Calculated properties

We ran LAK on monoclinic niobium(V) fluoride (NbF₅) (C2/m) and found that its lattice constant a is 9.358 Å, its lattice constant b is 14.189 Å, its lattice constant c is 4.862 Å and its cell angle β is 98.96 degrees. Measurements on NbF5 (C2/m) find a = 9.627, b = 14.456, c = 5.128 Å (293 K, powder XRD, on the paper's own axes).
When orthorhombic ytterbium dichloride (YbCl₂) (Pbca) is calculated with AM05, the lattice constant a is 6.646 Å, the lattice constant b is 13.069 Å and the lattice constant c is 6.863 Å. In experiments on it, a = 6.7, b = 13.18, c = 6.96 Å (diffraction, on the paper's own axes).